First-principles data

With r²SCAN, we obtain for CsH2N in P1 a length of lattice vector a of 4.209 Å, a unit cell dimension b of 4.520 Å, a unit cell dimension c of 4.551 Å, a density of 3.227 g cm⁻³ and an average nearest-neighbor distance of 1.518 Å. Experimentally, CsH2N (tetragonal, P4/nmm) has a density of 3.7 g/cm³ (298 K).
With r²SCAN, we obtain for trigonal ordered Sn$_{0.125}$Si$_{0.875}$ in P3m1 (uniaxial strain ε = -0.8% along [1$\bar{1}$00]) a density of states within about 0.2 eV of the Fermi energy of 0.066 states/eV per atom, a strain energy of 0.549 meV per atom and an axial stress under uniaxial loading (tensile positive) of -1.048 GPa.
With r²SCAN, we obtain for rhombohedral Ga$_{4}$AlN$_{2}$As$_{3}$ in R3m (fixed Ga$_{4}$AlN$_{2}$P$_{3}$ cell) a lowest zone-center optical phonon frequency (negative if imaginary) of 43.19 1/cm.
With HSE, we obtain for orthorhombic RuAl$_{7}$ in Cmmm a lowest zone-center optical phonon frequency (negative if imaginary) of 119.8 1/cm.
With r²SCAN+D3(BJ)-ATM, we obtain for tetragonal KCd$_{2}$InTe$_{4}$ in I$\bar{4}$2m an electron effective mass m* of 0.13 m0.
With LDA+SOC, we obtain for monoclinic NbTiMo$_{2}$Si$_{4}$ in Pm (remark: doubtful: it includes the strain energy of another functional's geometry) a formation enthalpy of -0.52 eV atom⁻¹.
With HSE, we obtain for AlZrTa in Cmme a density of states within about 0.2 eV of the Fermi energy of 0.920 states/eV per atom.
With HSE06+D3(BJ), we obtain for trigonal Nb$_{3}$Sn$_{2}$S$_{5}$Se$_{5}$ in P3m1 a calculated E$_{gap}$ of 0.00 eV.
With r²SCAN, we obtain for zinc blende MgSe a length of lattice vector a of 5.947 Å, a density of 3.261 g cm⁻³, an average nearest-neighbor distance of 2.575 Å and an avg. distance from Mg to its 4 NNs of 2.575 Å. Measurements on MgSe (rock salt, Fm-3m) find a density of 4.2 g/cm³.
With GGA-PBEsol, we obtain for hexagonal diamond Si (ε$_{biax}$ = -1.5% in the (10$\bar{1}$0) plane) (remark: without LO-TO splitting) a highest Γ-point phonon frequency of 515 1/cm. In the lab, unstrained Si (4-layer polytype, P63/mmc) shows a highest zone-centre phonon of 516 cm⁻¹ (powder, Raman at room temperature).
Calculations on tetragonal Zr$_{3}$HfCN$_{3}$ in P4mm with GGA-PBEsol yield a lowest zone-center optical phonon frequency (negative if imaginary) of 124.4 1/cm, a 300 K lattice-scattering resistivity in the basal plane of 14.27 μΩ·cm, an e-ph resistivity at room temperature (I ∥ c) of 16.77 μΩ·cm, an electron-phonon interaction constant lambda of 0.606 and an electron mean free path at room temperature of 6.227 nm.
Calculations on tetragonal RuCu$_{3}$Al$_{4}$ in P4/mmm with GGA-PBEsol yield a bulk modulus B$_{0}$ of 150 GPa.
Calculations on tetragonal ordered Ba$_{0.5}$Sr$_{0.5}$TaO$_{3}$ in P4/mmm with r²SCAN+rVV10 yield a mean atomic volume of 13.3 Å3/atom.
Calculations on 1T-PdTe$_{2}$ with r²SCAN+rVV10 yield a density of states within about 0.2 eV of the Fermi energy of 0.469 states/eV per atom and a ⟨v$_{F}$⟩ of 6.706 10⁵ m/s.
Calculations on trigonal BaTa$_{2}$O$_{6}$ in P$\bar{3}$1m (ε$_{biax}$ = -0.8% in the (0001) plane) with GGA-PBEsol yield a strain energy of 1.858 meV per atom and an average in-plane stress (σ$_{xx}$ + σ$_{yy}$)/2 (tensile > 0) of -2.261 GPa.
Calculations on NaBaAgSnTe4 in I-4 with DFT-LDA (remark: doubtful: it includes the strain energy of another functional's geometry) yield a formation enthalpy of -0.64 eV atom⁻¹.